Simulation summary

monoclinic dicopper tin trisulfide (Cu2SnS3) in No. 9 by DFT-PBEsol => cell volume per atom 19.6 Å3/atom [experiment: volume = 20.11 Å³/atom (diffraction)]
hexagonal Mo3 S8 V1 in No. 187, at 4.5 GPa by rev-vdW-DF2 => cell volume per atom 16.4 Å3/atom
Cs2CaClI3 in Immm by BEEF-vdW => cell volume per atom 49.2 Å3/atom
monoclinic Pb1 S4 Te1 in No. 10 by rev-vdW-DF2 => B_0 32 GPa
tetragonal Al1 In5 Zr4 in No. 123 by PET-OMAD-S (machine-learned potential) (remark: doubtful: the cell is unstable against strain in DFT) => C11 122.6 GPa, C12 49.47 GPa, C13 60.60 GPa, C33 150.7 GPa, C44 -62.87 GPa
trigonal Ca2 Cl6 Pb1 in No. 162 by PBEsol+D3(BJ) => computed direct band gap 3.849 eV
NiCu5 in P2/m by DFT-PBEsol => E_form 0.00 eV/atom
orthorhombic C1 Ga4 O4 in No. 36 by DFT-PBEsol => E_form -1.41 eV/atom